Simulation summary

Measurements on KTaO3 (Pm-3m) find a band gap of 3.6 eV (n-type). HSE06 hybrid DFT gives KTaO₃ in Pm3̄m (r²SCAN-relaxed geometry) a theoretical E_g of 3.58 eV. DD-r2SCANH with spin-orbit coupling gives LiBaB9O15 in R-3c (on the r2SCAN structure) a theoretical E_g of 9.90 eV. Experimentally, CdIn2S4 (Fd-3m) has a band gap of 2.3 eV (spinel). r2SCAN0 predicts that cubic CdIn₂S₄ (r²SCAN-relaxed geometry) has a theoretical E_g of 3.22 eV. Experiment gives NaSc(SeO3)2 (Pnma) an optical gap of 5.5 eV (298 K, UV-vis diffuse reflectance). G0W0@PBE predicts that NaSc(SeO3)2 in Pnma (on the r2SCAN structure) has a theoretical E_g of 6.36 eV. In the lab, Rb2TeI6 (P4/mnc) shows an optical gap of 1.43 eV (optical). r2SCANh gives cubic vacancy-ordered double perovskite Rb₂TeI₆ (r2SCAN+rVV10 optimized structure) a theoretical E_g of 1.80 eV. As measured, LaPO4 (P21/c) has an optical gap of 8.0 eV (host exciton creation energy near 10 K). r2SCANh predicts that monoclinic LaPO₄ (r²SCAN-relaxed geometry) has a theoretical E_g of 6.84 eV. Measurements on TbScO3 (Pnma) find an optical gap of 5.61 eV (extrapolated as a direct edge, at an unstated temperature, by spectroscopic ellipsometry, on a film). an optimally tuned hybrid predicts that orthorhombic perovskite TbScO₃ (r²SCAN-relaxed geometry) (remark: 4f levels left out) has a theoretical E_g of 7.09 eV. Experimentally, MgMoO4 (C2/m) has a band gap of 4.97 eV (single crystal, optical absorption edge). HSE06+D3 gives wolframite-type MgMoO₄ a theoretical E_g of 4.11 eV. In the lab, Na2In2GeSe6 (Cc) shows a band gap of 2.47 eV (powder, UV-vis-NIR diffuse reflectance). r2SCANh gives Na₂In₂GeSe₆ in Cc a theoretical E_g of 2.51 eV. In experiments on Li2ZrO3 (C2/c), the smallest direct gap is 5.5 eV (powder, UV-vis diffuse reflectance). r2SCANh predicts that monoclinic Li₂ZrO₃ in C2/c has a theoretical E_g of 5.37 eV. As measured, LiCdP (F-43m) has a band gap of 1.3 eV (half-Heusler). PBE0 predicts that Nowotny–Juza LiCdP has a theoretical E_g of 2.02 eV. In the lab, CdP4 (P21/c) shows a band gap of 0.91 eV. DFT (PBEsol) gives CdP₄ in P2₁/c a theoretical E_g of 0.16 eV. Experiment gives CaAlSiN3 (alloy, Cmc21) a band gap of 5.0 eV. HISS gives CaAlSiN3 in Cc (on the r2SCAN structure) a theoretical E_g of 5.44 eV. Measurements on SrMgSnSe4 (orthorhombic) find a band gap of 1.8 eV. HSE06 hybrid DFT gives SrMgSnSe4 in Fdd2 (on the r2SCAN+rVV10 structure) a theoretical E_g of 2.84 eV. RPBE gives IrSb3 in Im-3 a theoretical E_g of 0.00 eV. Measurements on Ba2BiInSe5 (Cmc21) find a band gap of 1.4 eV. HSE06, corrected for spin-orbit coupling predicts that Ba₂BiInSe₅ in Cmc2₁ has a theoretical E_g of 1.68 eV. DFT (PBEsol) gives Ga2SnGeS6 in Fdd2 a theoretical E_g of 1.17 eV. revTPSS predicts that AuCl₃ in P2₁/c (remark: it relaxed far from the starting structure) has a theoretical E_g of 1.71 eV. Experiment gives NbBr5 (phase not stated) a band gap of 2.0 eV. r2SCAN0 predicts that NbBr₅ in P1̄ has a theoretical E_g of 3.50 eV. Measurements on Si3N4 (Fd-3m) find a band gap of 4.8 eV (c (cubic)). HSE06 hybrid DFT predicts that γ-Si₃N₄ has a theoretical E_g of 4.79 eV. As measured, SrS (Fm-3m) has a band gap of 4.1 eV. QSGW gives rock-salt SrS in Fm3̄m (r2SCAN+rVV10 optimized structure) a theoretical E_g of 5.06 eV. r2SCAN+D4 gives thenardite-type Cd₂SiO₄ a theoretical E_g of 2.22 eV. When DyNiSb (F-43m) is measured, the band gap is 0.13 eV (quoted experiment). DD-RSH-CAM predicts that DyNiSb in F4̄3m (r²SCAN-relaxed geometry) (remark: 4f levels left out) has a theoretical E_g of 0.20 eV. When Ga4SnS7 (Pc) is measured, the band gap is 3.1 eV. r2SCAN0 gives Ga₄SnS₇ in Pc a theoretical E_g of 4.21 eV.